First-principles data

Compound; Symmetry; Functional; Result; observed
barium stannate (BaSnO₃); C2/c, monoclinic; DFT-HSE06; calculated bandgap 4.13 eV; BaSnO3 (cubic perovskite, Pm-3m): band gap = 2.95 eV (single crystal, optical transmission)
eta-carbide-type Mo₃Co₃N; -; DFT-r2SCAN; "V_zz at the Mo nucleus 4.95 ×10²¹ V/m²; η_Q(Mo) 0.01; abs(C_Q) for Mo 2.64 MHz; highest NQR transition frequency for Mo 0.791 MHz; V_zz at the N nucleus -0.01 ×10²¹ V/m²"; -